We ran HSE06 on F2LaLiTe (R3m, rhombohedral) and found that its magnetic moment per atom is 0.00 μ_B/atom.
When MnSe (R3m, rhombohedral) is calculated with PBE, the maximum atomic magnetic moment μ_max is 3.94 Bohr magnetons, the volume magnetization μ0M is 0.46 T, the absolute value of the spin polarization at EF is 4 % and the energetic preference for ferromagnetism over the lowest-lying alternative ordering is -177 meV per magnetic atom.
We ran r2SCAN on Au4MgPt (Cmmm, orthorhombic) and found that its average volume per atom is 16.9 Å³/atom.
We ran r2SCAN on NaCaYF6 (P3) and found that its elastic shear modulus is 49 GPa and its E is 124 GPa.
When Na2TiO3 (I4122) is calculated with r2SCAN, the magnetic moment per atom is 0.00 μ_B/atom.
We ran PBE on Tl4Cu3F12 (P-1) and found that its average volume per atom is 17.1 Å³/atom.
When Co3Ni2O8 (R-3m, rhombohedral) is calculated with r²SCAN+U, the magnetic moment per atom is 0.08 μ_B/atom.
In the lab, BaCoF4 (Cmc21) shows a density of 4.98 g/cm³ (single crystal). We ran PBE on BaCoF4 (Cmc21, orthorhombic) and found that its crystallographic density Dx is 4.85 g/cm^3, its energy above the convex hull of competing phases is -4 meV atom⁻¹ and its cohesive energy Ec is 4.73 eV/atom.
When F6HgMg2 (P-31m, trigonal) is calculated with HSE06, the theoretical direct band gap is 5.76 eV.
We ran r²SCAN+D4 on Cl4I6O7S2 (P1, triclinic) and found that its crystallographic density Dx is 3.42 g/cm^3.
We ran HSE06+D3 on AlHO2 (R3m, rhombohedral) and found that its magnetic moment per atom is 0.00 μ_B/atom.
In the lab, Nb2O5 (P2/m) shows a shear modulus of 58.5 GPa (polycrystal, 295 K, sonic resonance). In the lab, Nb2O5 (phase not stated) shows a Young's modulus of 171 GPa (ceramic, 298 K, extrapolated to zero porosity). When B-Nb2O5 (C2/c) is calculated with PBE, the elastic shear modulus is 56.3 GPa and the E is 144 GPa.
When BiMn2NaO6 (R3, rhombohedral) is calculated with r²SCAN+rVV10, the average volume per atom is 11.6 Å³/atom.
We ran r2SCAN on Ba3MoO6 (P-1, triclinic) and found that its ΔHf is -2.78 eV/atom.
We ran r²SCAN+D3 on RbOH·H2O (Cmc21, orthorhombic) and found that its crystallographic density Dx is 2.98 g/cm^3 and its energy above the convex hull of competing phases is -48 meV atom⁻¹.
We ran r²SCAN+U on Li3Ni2O6Ta (Fddd, orthorhombic) and found that its largest altermagnetic band splitting is 0.20 eV and its energy of the lowest non-altermagnetic order relative to the lowest altermagnetic order is 3.0 meV per magnetic atom.
When Cu2La2O5 (Pbam, orthorhombic) is calculated with PBE, the ΔHf is -2.11 eV/atom.
When AuCaLiSn (F-43m, cubic) is calculated with PBE, the crystallographic density Dx is 7.19 g/cm^3, the energy above the convex hull of competing phases is 17 meV atom⁻¹, the cohesive energy Ec is 3.05 eV/atom and the Fermi-level density of states is 0.14 per eV per atom.
We ran DD-r²SCANH with spin-orbit coupling on Lu2O6Te (P21/c, monoclinic) and found that its theoretical Eg is 6.75 eV.
When GdRhSb (Pnma) is calculated with r2SCAN, the elastic shear modulus is 44 GPa and the E is 117 GPa.
We ran r²SCAN+rVV10 on ClFeO4W (P4/nmm, tetragonal) and found that its maximum atomic magnetic moment μ_max is 3.82 Bohr magnetons, its volume magnetization μ0M is 0.00 T and its energetic preference for ferromagnetism over the lowest-lying alternative ordering is -40 meV per magnetic atom.
We ran PBEsol on Li2O4RaZn2 (C2/m, monoclinic) and found that its crystallographic density Dx is 6.56 g/cm^3.
When RbTlBr2 (Amm2) is calculated with r²SCAN+rVV10, the bulk modulus K is 19 GPa.
When CsMnO4P (Pna21, orthorhombic) is calculated with r²SCAN+rVV10, the average volume per atom is 17.2 Å³/atom.
When Cs9GdTe8 (I-4, tetragonal) is calculated with PBE, the magnetic moment per atom is 0.39 μ_B/atom.
We ran r2SCAN on CoReTa2 (Fm-3m, cubic) and found that its maximum atomic magnetic moment μ_max is 1.64 Bohr magnetons, its volume magnetization μ0M is 0.32 T, its absolute value of the spin polarization at EF is 38 % and its energetic preference for ferromagnetism over the lowest-lying alternative ordering is 25 meV per magnetic atom.
We ran PBE on Ba3S8V2 (R-3m, rhombohedral) and found that its average volume per atom is 26.6 Å³/atom.
We ran LDA on AlBN2 (P21/c) (compare: mixture) and found that its V0 (LDA) is 9.42 Å³/atom and its formation energy in the local density approximation is -1.445 eV/atom.
When GeIrS (P21/c, monoclinic) is calculated with PBE, the magnetic moment per atom is 0.00 μ_B/atom.
We ran r²SCAN+U on Br9Cs3V2 (P63/mmc, hexagonal) and found that its ΔHf is -1.55 eV/atom.
Measurements on Li3Sb (P63/mmc) find a volume of 19.88 Å³/atom (diffraction). When hexagonal Li3Sb is calculated with PBE, the average volume per atom is 19.7 Å³/atom.
We ran r²SCAN+U on K8Ni2Mo3O16 (C2) and found that its average volume per atom is 19.3 Å³/atom.